DFT results

compound; symmetry; system; theory; remark; result; observed
GeSn2SiO8; P2/m, monoclinic; -; SevenNet-l3i5+D3(BJ) (machine-learned potential); -; volume per atom 10.5 A^3/atom; -
In6TeS5; -; atomically thin sheet; RPBE; doubtful: it includes the strain energy of another functional's geometry; mixing energy relative to isostructural InTe and InS sheets 7.785 meV per atom; -
Si3CGe2; Cm, monoclinic; point defect Al_Si (site 2 of 6), 1 out of 18; r2SCAN+D3(BJ)-ATM; -; electronic density of states near the Fermi level (within about 0.4 eV) 0.063 states/eV per atom; -
AlGaIn2N4; I-4, tetragonal; point defect Zn_Ga, 1 out of 4; DFT (PBEsol); doubtful: it includes the strain energy of another functional's geometry; energy of substitution 2.54 eV; -
ZrHf3S5Se3; Pm, monoclinic; -; r2SCAN+rVV10; -; electron effective mass 0.51 m_0; -
indium oxide; P3_121, trigonal; -; MACE-MPA-0 (machine-learned potential); -; volume per atom 12.7 A^3/atom; In2O3 (R-3c): volume 12.61 Å³/atom (diffraction)
ordered Zr0.5Ti0.5Si; Pmn2_1, orthorhombic; -; PET-OMat-S (machine-learned potential); -; "modulus of rigidity (Hill average) 87.86 GPa; Young's modulus (Voigt–Reuss–Hill average) 218.0 GPa; Poisson's ratio (Voigt–Reuss–Hill average) 0.240; longitudinal sound velocity v_l (polycrystalline) 7.208 km/s; S-wave velocity of the polycrystalline material 4.213 km/s; Θ_D (elastic) 547.8 K"; -
W3S5Se; Cm, monoclinic; atomically thin sheet, 1-layer slab; PBE+D3(BJ); -; energy of cleavage 0.55 J m-2; -
rock-salt lead sulfide; -; -; DFT (PBE); -; volume per atom 27.0 A^3/atom; volume 25.98 Å³/atom (200 K, diffraction)
Zn2CdMg3O6; P1, triclinic; point defect V_O[0] (site 6 of 6), supercell size: 24 atoms; HSE06@PBE; -; "calculated widest band gap in the vicinity of the Fermi level 2.659 eV; calculated electronic gap between occupied and empty levels 2.659 eV"; -
AlSc2N3; Cmcm, orthorhombic; -; DFT (PBEsol); doubtful: the gap is so narrow that the bands may be inverted; electron effective mass 0.23 m_0; -
AlGaNAs; R3m, rhombohedral; (11-20) face, 7.1 Å slab; DFT (PBE); -; γ_surf 0.07 J m-2; -
ordered In0.5Al0.5Sb; P-4m2, tetragonal; -; DFT (r2SCAN); -; "cell length a 4.500 Å; unit cell dimension c 6.363 Å"; -
NaMgF3; Pnma; (100) surface, 8.2 Å film; DFT (PBEsol); -; CBM depth below vacuum 2.21 eV; -
AlInCu; -; (110) surface slab, approximately 9 Å thick, with Tl on the outermost In sites; DFT (PBEsol); -; calculated E_g 0.00 eV; -
HfWN2; P-6m2; C substituting for N, 1 in 18; DFT (PBE); -; energy of substitution 0.35 eV; -
NiFeB; Ima2, orthorhombic; (010) face, 10.0 Å slab; PET-OMat-S (machine-learned potential); -; γ_surf 2.85 J m-2; -
AlGa5SiAs5; R3, rhombohedral; closely spaced dopants; PBE+D3(BJ); doubtful: it includes the strain energy of another functional's geometry; pair interaction energy E_int (negative values indicate attraction) -0.152 eV; -
ordered GaSe0.25S0.75; P3m1, trigonal; point defect As_S (site 2 of 3), 1 out of 12; PBE+D3(BJ); doubtful: the moment doesn't fit the electron count, so bands are partly filled on this k-mesh; "net spin magnetic moment per cell 0.562 μ_B; highest spin moment of any atom 0.092 μ_B"; -
sodium bismuth sulfide; R-3m, rhombohedral; (11-20) face, 6.0 Å slab; HSE06@PBE; -; calculated smallest direct gap 1.012 eV; NaBiS2 (alloy, Fm-3m): band gap 1.4 eV (nanostructure, optical absorption)
zinc-blende cadmium telluride; -; (110) face, 6.8 Å slab; DFT (LDA); -; CBM depth below vacuum 3.96 eV; CdTe (cubic, F-43m): electron affinity 4.4 eV
Ga4In2PSbAs4; Pm, monoclinic; -; SevenNet-l3i5 (machine-learned potential); -; bulk modulus B 53 GPa; -
V3CN2; P-3m1, trigonal; point defect B_C, 1 out of 4; DFT (PBE); -; electronic density of states near the Fermi level (within about 0.4 eV) 0.718 states/eV per atom; -
trigonal Te; P3121; neutral H interstitial, 27-atom cell, from the pure elements; DFT (PBEsol); doubtful: it includes the strain energy of another functional's geometry; formation enthalpy 1.28 eV; -